First-principles data

With MACE-MPA-0 (machine-learned potential), we obtain for O2S2TiZr [No. 65] a Voigt–Reuss–Hill shear modulus of 46.70 GPa and an aggregate Young's modulus Y (VRH) of 122.0 GPa.
With HSE06@PBE, we obtain for Cd2PbSeTe2 [No. 44] a calculated energy band gap of 1.48 eV.
With r²SCAN, we obtain for Al2Ga3InN6 [No. 8] (under uniaxial strain of -1% in the [010] direction) a mean atomic volume of 11.6 Å³ per atom.
Calculations on GeHf2O8Si [No. 82] with AM05 yield a calculated energy band gap of 4.39 eV.
With GGA-PBE, we obtain for GeMn2Nb9Ni2 [No. 140] a mean atomic volume of 16.1 Å³ per atom.
With SevenNet-0 (machine-learned potential), we obtain for NOSn2 [No. 166] a formation energy from the elements of -0.05 eV atom⁻¹.
Calculations on CoSb6Te2 [No. 189] (1 GPa) with MACE-MPA-0 (machine-learned potential) yield a mean atomic volume of 26.6 Å³ per atom.
With GGA-PBEsol, we obtain for BaBi2Pb [No. 123] a crystal density of 9.797 g cm⁻³, an avg. NN distance rNN of 3.558 Å, a lattice parameter a of 5.105 Å, a lattice parameter c of 4.959 Å and an average distance from the Ba site to its 12 nearest neighbors of 3.576 Å.
Calculations on hexagonal Gd2O3 with rigid-ion Morse (force field) yield a mean atomic volume of 14.9 Å³ per atom. Experiment gives Gd2O3 (Ia-3) a volume of 15.70 Å³/atom (diffraction).
With GGA-PBE, we obtain for HfMoN4Nb2 [No. 8] (under uniaxial strain of -0.75% in the [001] direction) a mean atomic volume of 10.7 Å³ per atom.
With PET-OMat-S (machine-learned potential), we obtain for B2 AuMg (remark: without LO-TO splitting) a highest optical phonon frequency at Γ of 188 cm^-1.
Calculations on O3-CoNaO2 (under uniaxial strain of +2.4% in the [1-100] direction) with HSE yield a calculated energy band gap of 3.93 eV.
With optB88-vdW, we obtain for Ga4AlPAs4 [R3m] (-1% biaxial strain in the (0001) plane) a calculated energy band gap of 0.96 eV.
Calculations on WRu2Al [Fm-3m] with GGA-PBE yield a single-crystal elastic constant C11 of 270.1 GPa, a single-crystal elastic constant C12 of 252.5 GPa, a single-crystal elastic constant C44 of 117.3 GPa and an isotropic Poisson ratio (VRH) of 0.414.
Calculations on O5Ta2 [No. 8] (strained +3% in shear between [010] and [001]) with GGA-PBEsol yield a me* of 2.54 mₑ.
With GGA-PBEsol, we obtain for C2K2Pt [No. 164] (+2% isotropic strain within the (0001) plane) a mean atomic volume of 24.4 Å³ per atom.
Calculations on AlGaInN3 [No. 156] with GGA-PBE yield a mean atomic volume of 12.8 Å³ per atom.
With PET-OMat-S (machine-learned potential), we obtain for Ge3Si5 [No. 215] a mean atomic volume of 21.5 Å³ per atom.
Calculations on S3SeW2 [No. 156] (1.5 GPa) with MS2 yield a calculated energy band gap of 0.96 eV.
With LDA, we obtain for Pd2Cu3 [P4/mmm] (+2.25% shear strain between [110] and [001]) a strain-induced change in total energy of 2.280 meV per atom and a shear stress τ of 2.594 GPa.
With rSCAN, we obtain for Li3Cu5 [P3m1] a calculated energy band gap of 0.00 eV.
Calculations on LuMg2 [No. 194] with MACE-MPA-0 (machine-learned potential) yield a single-crystal elastic constant C44 of 18.78 GPa and an isotropic Poisson ratio (VRH) of 0.374.
With GGA-PBEsol, we obtain for Sc4GaAlAs6 [P3m1] a directionally averaged hole effective mass (harmonic mean) of 0.257 mₑ.
With PET-OMat-S (machine-learned potential), we obtain for AlAs2Ga2Sb [No. 156] (under uniaxial strain of +1% in the [11-20] direction) a mean atomic volume of 25.9 Å³ per atom.
Calculations on Sn2Ge3C3 [Pm] with GGA-PBE yield a density of states at the Fermi energy of 0.360 states/eV per atom.
Calculations on N2OTi2 [No. 36] with GGA-PBE yield a me* of 0.92 mₑ.
Calculations on GaAlO3 [Pm-3m] with r²SCAN yield a formation energy from the elements of -1.69 eV atom⁻¹.
Calculations on GeH2Zr [No. 25] with PET-OMat-S (machine-learned potential) (remark: doubtful: it relaxed to a cell whose proportions differ from the given one's by over 8%) yield a formation energy from the elements of 0.01 eV atom⁻¹.
Calculations on AlCo4O8Si [No. 216] (under uniaxial strain of -2.4% in the [111] direction) with GGA-PBE yield a density of states within about 0.4 eV of the Fermi energy of 0.590 states/eV per atom, a spin polarization near the Fermi level of -87.06 %, a largest single-site spin moment (m_max) of 2.613 Bohr magnetons, a strain-induced change in total energy of 3.382 meV per atom and a uniaxial stress σ (positive in tension) of -4.743 GPa.
With vdW-DF-C09, we obtain for F6Rb2Ru [No. 164] a density of states within about 0.2 eV of the Fermi energy of 0.811 states/eV per atom, a spin polarization near the Fermi level of -100 % and a largest single-site spin moment (m_max) of 1.455 Bohr magnetons.
With GGA-PBEsol, we obtain for wurtzite InSb a softest optical mode frequency at q = 0 (negative if unstable) of 26.41 cm^-1.
Calculations on SnGe2Si3N8 [Pm] with GGA-PBEsol yield a me* of 0.37 mₑ.